DFT results

Formula	Symmetry	Method	Remark	Result	measured
B2 BrCs	-	r2SCAN+rVV10	-	incompressibility 18 GPa	bulk modulus 15.6 GPa (adiabatic)
B1 HfN	-	DFT (r2SCAN)	-	rigidity modulus 164 GPa; Young's modulus 413 GPa	shear modulus 141 GPa (isotropic average), Young's modulus 464 GPa (NaCl type)
Ir4Li3Pd2Tc3	P-6m2	DFT (r2SCAN)	-	formation enthalpy -0.3 eV per atom	-
B2FO3Rb	P3	DFT (r2SCAN)	-	net spin moment 0.0 Bohr magnetons per atom	-
Cl3Cr	Pm-3m	DFT (PBE)	-	net spin moment 0.0 Bohr magnetons per atom	Cl3Cr (rhombohedral low-temperature phase, R-3): saturation moment per atom 0.75 μB (in a saturating field, 2 K, magnetization)
Ag(NH3)Br	P21/m	r2SCAN+rVV10	-	exfoliation energy 19.9 meV Å⁻²; ionisation energy of a free-standing layer 5.01 eV; 2D magnetization M2D of a freestanding layer 0 μB per nm²; calculated smallest direct bandgap minus fundamental bandgap of an isolated layer 0.07 eV; calculated band gap increase from bulk to freestanding monolayer 0.30 eV	-
AlF6Sb	R-3	DFT (r2SCAN)	-	incompressibility 22 GPa	-
B2Cu2S5Zn	P21	DFT (r2SCAN)	-	net spin moment 0.0 Bohr magnetons per atom	-
Ba2P4Sn	I-42d	DD-r2SCANH with spin-orbit coupling	-	calculated band-gap energy 1.4 eV	-
B2CuLiSe4	I-4	hybrid DFT (HSE06)	-	mean atomic volume 17 Å³/atom	-
Mn3Co4Rh2Ge3	P-3m1	DFT (r2SCAN)	-	net spin moment 1.3 Bohr magnetons per atom	-
Ca2CrO6V	Ima2	a study of an altermagnet's splitting in HSE06 (with r2SCAN+U's k-mesh correction)	from a coarse k-mesh	average altermagnetic spin splitting (HSE06) 0.012 eV	-
F5NaNi	C2/c	r2SCAN+U	-	calculated smallest valence-to-conduction band separation at the same k-point 0.62 eV	-
Ti4NiBi2	I4/mcm	r2SCAN+rVV10	-	mean atomic volume 19 Å³/atom	-
Cl3KNi	P63/mmc	r2SCAN+U+rVV10	-	density 2.92 g/cm^3; formation energy ΔEcp relative to the most competing phases -12 meV per atom	-
BaFeSi2O6	P4/m	r2SCAN+U	-	net spin moment 0.0 Bohr magnetons per atom	-
Ba2Fe4O11Sr2	P4/mmm	DFT (r2SCAN)	-	formation enthalpy -2.3 eV per atom	-
Ti2GeO6	P42/mnm	DFT (r2SCAN)	-	formation enthalpy -2.8 eV per atom	-
In2Mg2Se5	C2	r2SCAN+rVV10	-	net spin moment 0.0 Bohr magnetons per atom	-
Br2Ti	P-3m1	r2SCAN+U+rVV10	-	maximum local magnetic moment 1.61 μB; saturation magnetic polarisation Js 0.00 T; ferromagnetic stabilization energy relative to the lowest competing magnetic order -19 meV per magnetic atom	-
NbNiTe2	Pmna	r2SCAN+rVV10	-	density 7.42 g/cm^3; formation energy ΔEcp relative to the most competing phases -35 meV per atom; cohesive energy of the solid 4.67 eV per atom; total density of states (TDOS) at EF 0.49 per eV per atom	-
S4Ta5Te4	F-43m	DFT (PBE)	-	net spin moment 0.2 Bohr magnetons per atom	-
Y5Pd4	C2/c	DFT (r2SCAN)	-	mean atomic volume 24 Å³/atom	-
Li3NbO4	I-42m	hybrid DFT (HSE06)	-	net spin moment 0.0 Bohr magnetons per atom	-
GaLuO3	R3c	hybrid DFT (HSE06)	-	calculated smallest valence-to-conduction band separation at the same k-point 5.36 eV; density 8.67 g/cm^3	GaLuO3 (phase not stated): density 8.8 g/cm³
B2EuF2O3	Pnc2	DFT (r2SCAN)	the magnetic order is undecided	maximum local magnetic moment 6.83 μB; saturation magnetic polarisation Js 1.05 T; ferromagnetic stabilization energy relative to the lowest competing magnetic order 0.0 meV per magnetic atom	-
CmAu2Ge2	P21/m	DFT (r2SCAN)	-	formation enthalpy -0.5 eV per atom	-
Ti4MoGeB2	I4/mcm	DFT (r2SCAN)	-	net spin moment 0.0 Bohr magnetons per atom	-
CoN2W	P63/mmc	DFT (r2SCAN)	-	maximum local magnetic moment 2.27 μB; saturation magnetic polarisation Js 0.00 T; ferromagnetic stabilization energy relative to the lowest competing magnetic order -71 meV per magnetic atom	-
AsHLaRu	P4/nmm	DFT (r2SCAN)	-	density 7.67 g/cm^3; cohesive energy of the solid 4.78 eV per atom; total density of states (TDOS) at EF 0.468 per eV per atom	-
rock-salt RbCl	Fm-3m	PBEsol, at 300 K with vibrations	-	PBEsol volume at 300 K including vibrational effects 36.30 Å³/atom	volume 35.60 Å³/atom (diffraction)
CuBr	P42/m	PBE+D3	-	calculated smallest valence-to-conduction band separation at the same k-point 0.30 eV	CuBr (F-43m): band gap 3.07 eV (1.6 K)